CuSnO2 (space group C2/m) was studied in HSE06+D3(BJ), where its theoretical band gap E_g equals 2.0 eV. Within HSE12s, hexagonal Mn₂Ge (space group P6₃/mmc, no. 194) (ferromagnetic configuration) is found to have a near-Fermi-level density of states (DOS, window half-width ≈ 0.4 eV) of 0.396 states/eV per atom, an electron spin polarization in an energy window around E_F of -46.14 % and a maximum local spin moment of 3.749 μB. Within HSE06, orthorhombic BaNb₆O₁₆ (space group Amm2, no. 38) (remark: doubtful) is found to have an orientationally averaged effective hole mass (harmonic average) of 2.198 m_0. Within PBEsol, orthorhombic silver aluminium sulfide (AgAlS₂) (space group Ama2, no. 40) is found to have a ρ of 3.963 g cm⁻³, an avg. NN distance r_NN of 2.291 Å, a lattice parameter along the a axis of 7.857 Å, a lattice parameter b of 7.946 Å and a cell parameter along the c axis of 10.68 Å. In the lab, AgAlS2 (chalcopyrite, I-42d) shows a density of 3.94 g/cm³. hexagonal TaW₄MoN₆ (space group P6̄m2, no. 187) was studied in PBEsol, where its atomic volume equals 10 Å³/atom. Within SCAN, orthorhombic manganese(II) sulfate (MnSO₄) (space group Cmcm, no. 63) (-3.6% equibiaxial strain in (001), other strain components zero) is found to have a net magnetization of 0.8 μB per atom. monoclinic CrAsS₄ (space group C2/m, no. 12) (input structure: variant 1 in space group C2/m) was studied in rVV10, where its theoretical band gap E_g equals 0.0 eV. Within vdW-DF-cx, tetragonal Nb₅V₂ (space group I4/mmm, no. 139) (biaxial ε_∥ = -3.6%, (001) plane) (remark: doubtful: the average over energy may be far from the value at the Fermi level itself, and can even change the other way) is found to have a near-Fermi-level density of states (DOS, window half-width ≈ 0.2 eV) of 1.465 states/eV per atom. Within HSE06, hexagonal TaPbSe₂ (space group P6₃/mmc, no. 194) is found to have a near-Fermi-level density of states (DOS, window half-width ≈ 0.2 eV) of 0.380 states/eV per atom. orthorhombic MoRu₅ (space group Cmmm, no. 65) was studied in PBEsol, where its reflectivity at 589 nm equals 71.26 %, its RI at 589 nm equals 3.670 and its RI at 193 nm equals 0.749. BaNiGa2 (space group Cmcm) (+2.25% shear strain between [001] and [010]) was studied in HSE06, where its near-Fermi-level density of states (DOS, window half-width ≈ 0.2 eV) equals 0.431 states/eV per atom, its E_strain equals 0.764 meV per atom and its tangential stress equals 0.484 GPa. Within HSE06, gamma-Cu₃Sn is found to have a near-Fermi-level density of states (DOS, window half-width ≈ 0.2 eV) of 0.168 states/eV per atom and an average Fermi velocity of 15.73 10⁵ m/s. Within r2SCAN, tetragonal Ba₃SrMg₄ (space group P4/mmm, no. 123) (ε_[001] = -1.5%, uniaxial) is found to have a near-Fermi-level density of states (DOS, window half-width ≈ 0.2 eV) of 0.815 states/eV per atom and a uniaxial stress σ (positive in tension) of -0.292 GPa. tetragonal In₂GaAl₂N₅ (space group I4̄m2, no. 119) was studied in r2SCAN, where its S-wave velocity of the polycrystalline material equals 3.941 km/s and its θ_D from the mean sound velocity equals 563.5 K. Within HSE12, rhombohedral Mg₃Cd₄Se₇ (space group R3m, no. 160) (lattice parameters set to Mg₃Zn₄Se₇ values) is found to have a theoretical minimum vertical band gap of 2.457 eV and an orientationally averaged effective hole mass (harmonic average) of 0.436 m_0. Within HSE06, hexagonal Cs₄Na₂SbP (space group P6̄m2, no. 187) is found to have a theoretical band gap E_g of 0.9 eV. Within LDA, orthorhombic Ga₃Al₃N₅P (space group Pmm2, no. 25) is found to have a near-Fermi-level density of states (DOS, window half-width ≈ 0.4 eV) of 0.041 states/eV per atom. orthorhombic MnFe₅PtNi (space group Amm2, no. 38) was studied in MACE-MPA-0 (machine-learned potential), where its incompressibility equals 171 GPa. Within MACE-MPA-0 (machine-learned potential), rhombohedral Ni₂AgAl₄ (space group R3̄m, no. 166) is found to have an elastic stiffness coefficient c44 of 29.58 GPa, a polycrystalline Poisson's ratio ν (Hill average) of 0.320, a longitudinal sound velocity v_l (polycrystalline) of 5.110 km/s, a S-wave velocity of the polycrystalline material of 2.631 km/s and a θ_D from the mean sound velocity of 345.5 K. Cd5Hg3S8 (space group P3m1) (-1.6% biaxial strain in the (11-20) plane) was studied in r2SCAN, where its electron effective mass m* equals 0.09 m_0. Within SevenNet-0 (machine-learned potential), tetragonal Fe₂NiB₂ (space group P4/mbm, no. 127) is found to have an incompressibility of 259 GPa. orthorhombic V₅Ir (space group Cmmm, no. 65) (biaxial ε_∥ = +1.5%, (100) plane) was studied in PBEsol, where its atomic volume equals 13 Å³/atom. tetragonal Ti₂HfIr₂CoAl₂ (space group P4̄m2, no. 115) was studied in r2SCAN, where its heat of formation equals -0.7 eV per atom. hcp lutetium (+1.5% [112̄0] uniaxial strain, lateral dimensions fixed) was studied in HSE06, where its theoretical band gap E_g equals 0.0 eV. When unstrained Lu (P63/mmc) is measured, the band gap is 0 eV (a metal, no gap). trigonal Ga₃AlNAs₃ (space group P3m1, no. 156) was studied in HSE06, where its heat of formation equals -0.2 eV per atom. HfSi (space group Fm-3m) was studied in HSE06 (remark: doubtful: it includes the strain energy of another functional's geometry), where its relative total energy (Pnma phase taken as zero) equals 273.2 meV per atom. Within TM, monoclinic MgHg₂Se₃ (space group Cc, no. 9) is found to have an electron effective mass m* of 0.06 m_0. tetragonal zinc diarsenide (ZnAs₂) (space group I4₁22, no. 98) was studied in LDA, where its theoretical minimum vertical band gap equals 0.639 eV. In experiments on ZnAs2 (monoclinic, P21/c), the band gap is 1.05 eV (exciton optical spectroscopy). Bi4Se3Te3 (space group R3m) was studied in LDA (remark: doubtful: the gap is so narrow that the bands may be crossed or inverted), where its theoretical band gap E_g equals 0.0 eV. Within TM, L12 Ni₃Sn is found to have a near-Fermi-level density of states (DOS, window half-width ≈ 0.2 eV) of 0.695 states/eV per atom and an average Fermi velocity of 1.475 10⁵ m/s. monoclinic TlRbLi₂TeSe (space group Pm, no. 6) (biaxial ε_∥ = +1.5%, (001) plane) was studied in PBEsol, where its electron effective mass m* equals 0.44 m_0. tetragonal YbNi₂Ge₂ (space group I4/mmm, no. 139) (ε_[001] = +3%, uniaxial) was studied in SevenNet-0 (machine-learned potential), where its atomic volume equals 16 Å³/atom.